Calculated properties

| Formula | Space group | Case | experiment | Functional | Remark | Calculated band gap [eV] |
|---|---|---|---|---|---|---|
| Hf3N4 | Pnma | - | Hf3N4 (cubic (c-Hf3N4), I-43d): band gap = 1.8 eV | HISS+SOC | - | 2.41 |
| TaNbVW (110) surface | F-43m | 9.0 Å film | - | HISS+SOC | - | 0.00 |
| SmRu2Si2 | I4/mmm | - | - | PBEsol+SOC | - | 0.00 |
| RhCo3Ag2 | P1 | - | - | DFT (PBEsol) | - | 0.00 |
| hexalithium uranate (10-11) surface | R-3m | 15.5 Å film | - | HSEsol | - | 4.13 |
| NiSeS (001) surface | P2_13 | 5.7 Å film | - | r2SCAN+rVV10 | doubtful: so small a gap may close between the k-points | 0.03 |
| Zr3Fe2Au | - | (101) film, about 9 Å thick (on the ordered crystal's own axes), with Ru for the outermost Fe | - | DFT (PBEsol) | - | 0.00 |
| Sr2PdCuAs4 (110) surface | Amm2 | 7.9 Å film | - | vdW-DF-cx | - | 0.00 |
| Pd3AuIn | Cmcm | - | - | r2SCAN meta-GGA | - | 0.00 |
| FeRhCu2 (100) surface | I-4m2 | 7.3 Å film | - | HSE06 hybrid DFT | - | 0.00 |
| WRh (100) surface | Pmma | 6.6 Å film | bulk WRh (phase not stated): band gap = 0 eV (a metal, no gap) | DFT-LDA | - | 0.00 |
| MgCd3TeSe3 | P1 | - | - | HSE12 | - | 1.89 |
| gallium niobate | Pnc2 | - | - | HSE06 hybrid DFT | - | 4.80 |
| Rb2CuAuCl2Br4 | I4/mmm | - | - | DFT (PBEsol) | doubtful: two programs disagree under PBEsol | 0.33 |
| V2WMo2 (0001) surface | R-3m | 8.9 Å film | - | DFT (PBEsol) | - | 0.00 |
| Ga6Se5S | Cm | 2D sheet, 1 layer | - | HISS | - | 3.33 |
| Cs2CaI4 | I4/mmm | - | - | M06-2X | - | 6.53 |
| CdIn4As4Se | R3m | - | - | DFT-LDA | - | 0.00 |
| ZrInSeS | R3m | (11-20) surface, 3.6 Å film | - | SCAN+rVV10 | - | 0.00 |
| RbPS3 (110) surface | Immm | 16.1 Å film | - | HSE06 hybrid DFT | - | 3.04 |
| LaPdSn2 | Cmcm | (001) surface, 6.9 Å film | - | r2SCAN+SOC | - | 0.00 |
| wolframite-type scandium niobate (010) surface | - | 11.3 Å film | bulk ScNbO4 (monoclinic wolframite-type, P2/c): band gap = 4.8 eV (powder, UV-vis diffuse reflectance) | HSE06 hybrid DFT | - | 5.29 |
| CrNi5 (110) surface | P4/mmm | 8.6 Å film | - | HSE12 | - | 0.00 |
| BaPb3 (0001) surface | R-3m | 5.7 Å film | bulk BaPb3 (R-3m): band gap = 0 eV (a metal, no gap) | rev-vdW-DF2 | - | 0.00 |